First-principles data

In the lab, PtTe2 (1T, P-3m1) shows a work function of 4.65 eV (single crystal, (001) face, ultraviolet photoelectron spectroscopy). rev-vdW-DF2 predicts that the (0001) surface of PtTe2 (P-3m1) has a work function of 4.6 eV.
r2SCAN gives the (100) surface of Pd5Zn2As (Pbam) a work function of 4.5 eV.
r2SCAN gives Er3Zn7Ga4(51-2) surface (#12) a work function of 4.2 eV.
r2SCAN predicts that Sr2Zn2In(31-1) surface (#15) has a work function of 3.2 eV.
r2SCAN predicts that HfVIr(100) surface (#63) has a work function of 4.2 eV.
r2SCAN predicts that MnCo5Al2(112) surface (#123) has a work function of 4.7 eV.
r2SCAN predicts that Ti2ON(110) surface (#123) has a work function of 2.5 eV.
LDA predicts that Pt5Be4Cd(101) surface (#123) has a work function of 4.8 eV.
r2SCAN predicts that PrRh2Si2(105) surface (#139) has a work function of 3.7 eV.
r2SCAN predicts that SrCu2Ga(10-14) surface (#166) has a work function of 3.2 eV.
r2SCAN+rVV10 gives Sc2RhGa(111) surface (#225) a work function of 3.8 eV.
r2SCAN+rVV10 gives Ca2GdO3(010) surface (#71) a work function of 3.1 eV.
r2SCAN predicts that the (210) surface of FeB-type HfB (Pnma) has a work function of 3.9 eV.
r2SCAN gives the (111) surface of Hf3Ge (P42/n) a work function of 4.0 eV.
When Fe (γ, Fm-3m) is measured, the work function is 4.68 eV (photoelectric). r2SCAN predicts that the (331) surface of fcc Fe (Fm-3m) has a work function of 4.1 eV.
r2SCAN+rVV10 gives TaCu(102) surface (#129) a work function of 4.5 eV.
r2SCAN+rVV10 predicts that the (3-1-21) surface of Ta8Ru (R-3) has a work function of 3.9 eV.
r2SCAN+rVV10 gives Ni3Se8(01-12) surface (#148) a work function of 5.3 eV.
r2SCAN predicts that FeRh5Al4(105) surface (#123) has a work function of 4.9 eV.
r2SCAN predicts that Pd5GaP(113) surface (#123) has a work function of 4.7 eV.
r2SCAN predicts that HfMoAl(121) surface (#74) has a work function of 4.1 eV.
r2SCAN gives Ca2Pd3AuSi4(112) surface (#115) a work function of 4.2 eV.
r2SCAN gives SrPd2Zn3(30-31) surface (#191) a work function of 3.4 eV.
r2SCAN predicts that Co3Al2B2(111) surface (#65) has a work function of 4.9 eV.
r2SCAN gives YHf3N4(10-12) surface (#194) a work function of 2.7 eV.
PBEsol gives LiHg3(20-21) surface (#194) a work function of 4.1 eV.
r2SCAN predicts that L11 PdPt(02-21) surface has a work function of 5.3 eV.
When Y2C (R-3m) is measured, the work function is 2.9 eV (polycrystal, photoelectron spectroscopy). r2SCAN+D4 gives Y2C electride(10-14) surface (#166) a work function of 2.7 eV.
r2SCAN gives Sr2PdSn6(223) surface (#64) a work function of 3.8 eV.
r2SCAN+rVV10 predicts that ThB4(201) surface (#127) has a work function of 3.2 eV.
r2SCAN gives TaFeSi(210) surface (#62) a work function of 4.7 eV.
Experimentally, CrB (Cmcm) has a work function of 3.03 eV (298 K). r2SCAN gives the (010) surface of CrB (Cmcm) a work function of 4.3 eV.